Task: estimate the r2SCAN result for tetragonal ScAgGe2 (P4/nmm, tetragonal).
Answer: density 6.836 g/cm^3, mean NN distance 2.787 Å, lattice parameter a 3.956 Å, cell length c 9.256 Å and average Sc-site bond length (12 nearest neighbors) 2.981 Å

Q: What does PBEsol give for magnesium aluminate spinel (Fd-3m, cubic) (-0.75% strain applied along the [111] axis)?
A: The cell volume per atom is 9.5 Å^3/atom.
Experiment gives unstrained MgAl2O4 (Fd-3m) a volume of 9.45 Å³/atom (diffraction).

Task: estimate the PBEsol result for tetragonal Lu2Mn2O3Se2 (I4/mmm, tetragonal) (remark: not the ground state).
Answer: aggregate shear-wave velocity V_S 2.146 km/s and elastic Debye temperature θ_D 290.5 K

Q: What does MACE-MPA-0 (machine-learned potential) give for orthorhombic Mn3Fe3PdNi (Cmcm, orthorhombic)?
A: The cell volume per atom is 12.7 Å^3/atom.

Q: What does HSE06 give for tetragonal Sr2ZnH6 (I4/mmm, tetragonal)?
A: The cell volume per atom is 11.8 Å^3/atom.

Task: estimate the PBEsol result for orthorhombic LaYbSe2S (Cmc21, orthorhombic) (remark: 4f levels left out).
Answer: computed E_g^dir 0.906 eV

Q: What does r2SCAN+D3(BJ) give for monoclinic C8H20AsLiO4 (C2/c, monoclinic) (at 9 GPa)?
A: The net magnetic moment μ is 0.06 μB per atom.

Task: estimate the HSE06 result for rhombohedral Ge3Bi2Te6 (R-3m, rhombohedral) (shear strain of +5.4% between the [1-100] and [0001] directions).
Answer: computed E_g^dir 1.012 eV
Experiment gives unstrained Ge3Bi2Te6 (R-3m) a band gap of 0.24 eV (0 K).

Task: estimate the M11 result for monoclinic CaLaAlS4 (P21/m, monoclinic).
Answer: computed E_g^dir 7.647 eV

Task: estimate the HSE06 result for cubic K3SeO4F (P-43m, cubic).
Answer: cell volume per atom 19.1 Å^3/atom

Task: estimate the HSE06+D3(BJ) result for triclinic C5H5NO3 (P-1, triclinic) (remark: doubtful: it includes the strain energy of another functional's geometry).
Answer: formation enthalpy -0.37 eV/atom

Q: What does TASK give for cubic Cd4STe3 (P-43m, cubic)?
A: The harmonic mean of the directional hole effective masses is 0.298 m₀.

Q: What does PBEsol+SOC give for tetragonal URh2Pb2 (I4/mmm, tetragonal)?
A: The electronic DOS in a window of about ±0.4 eV centered on the Fermi energy is 1.596 states/eV per atom, the maximum atom-resolved spin moment is 2.237 Bohr magnetons and the largest orbital moment magnitude on any atom is 3.744 Bohr magnetons.

Task: estimate the PBEsol result for monoclinic Cd5HgO6 (C2/m, monoclinic) (under biaxial strain of +0.8% in the (001) plane).
Answer: spectral reflectance at 589 nm 24.13 %, refractive index at a wavelength of 589 nm 2.764, extinction coefficient at 589 nm 0.637, refractive index at a wavelength of 193 nm 1.767 and extinction coefficient at 193 nm 1.274

Task: estimate the rev-vdW-DF2 result for cubic tetracyanoethylene (Pm-3m, cubic).
Answer: total-energy difference E − E_P21/c -311.6 meV atom⁻¹

Q: What does HSE06 give for tetragonal NaLi2CrO4 (I-42m, tetragonal) (at 7.5 GPa)?
A: The maximum atom-resolved spin moment is 0.980 Bohr magnetons.

Task: estimate the PET-OMAD-S (machine-learned potential) result for tetragonal LiCo2SbSe4 (I-42m, tetragonal) (under biaxial strain of -0.5% in the (001) plane).
Answer: cell volume per atom 21.7 Å^3/atom

Task: estimate the r2SCAN result for C2N4O4Se3 (C2/c) (on the lattice of C2N4O4S3).
Answer: computed E_g^dir 1.398 eV

Task: estimate the SevenNet-0+D3(BJ) (machine-learned potential) result for tetragonal thiourea (P4/nmm, tetragonal).
Answer: second-order elastic constant C44 11.12 GPa and ν_H 0.292

Q: What does PBEsol+D3(BJ) give for simple cubic bismuth (Pm-3m, cubic)?
A: The cell volume per atom is 32.1 Å^3/atom.
In experiments on Bi (R-3m), the volume is 35.39 Å³/atom (diffraction).

Task: estimate the BEEF-vdW result for tetragonal Ba5AuZn4 (P4/mmm, tetragonal) (+0.75% strain applied along the [100] axis).
Answer: electronic DOS in a window of about ±0.2 eV centered on the Fermi energy 0.924 states/eV per atom

Q: What does CAM-B3LYP give for trigonal TiP2O6F2 (P-3, trigonal) (at 0.5 GPa)?
A: The computed band gap E_g is 7.83 eV.

Task: estimate the r2SCANh result for Cs2NiBi2 (Cmcm) (on the lattice of Cs2PdBi2).
Answer: computed E_g^dir 1.302 eV

Q: What does HSE06 give for Pb3Hg2S5 (I4/mmm)?
A: The formation enthalpy is -0.34 eV/atom.

Task: estimate the LDA result for tetragonal Mo8Ru (I4/mmm, tetragonal).
Answer: electronic DOS in a window of about ±0.2 eV centered on the Fermi energy 0.916 states/eV per atom

Q: What does LDA give for tetragonal Mg3Hg2Se5 (I-4m2, tetragonal) (under biaxial strain of -0.75% in the (001) plane)?
A: The CBM effective mass is 0.09 m₀.

Task: estimate the PBEsol result for tetragonal C4H12Cl2CoN20 (P4nc, tetragonal) (at 8 GPa) (remark: doubtful).
Answer: harmonic mean of the directional hole effective masses 0.974 m₀

Q: What does HSE06 give for Sr2ZnPBi (Cmc21) (at 4 GPa)?
A: The computed band gap E_g is 0.42 eV.

Task: estimate the PBEsol result for ZrTa4Mo (Amm2) (+1.5% biaxial strain in the (010) plane).
Answer: computed band gap E_g 0.00 eV

Task: estimate the PBEsol result for MnFe3Pd3Ni (Pmm2).
Answer: density 9.709 g/cm^3, mean NN distance 2.568 Å, lattice parameter a 2.663 Å, b 3.644 Å, cell length c 10.58 Å and average Pd-site bond length (12 nearest neighbors) 2.641 Å

Q: What does HSE03 give for MnS (I-4m2) (remark: doubtful)?
A: The harmonic mean of the directional hole effective masses is 0.933 m₀.

Q: What does r2SCAN give for monoclinic perovskite bismuth manganite (C2/c, monoclinic) (in the ferromagnetic phase)?
A: The net magnetic moment μ is 0.80 μB per atom.
As measured, BiMnO3 (monoclinic perovskite, C2/c) has a saturation moment per atom of 0.72 μB.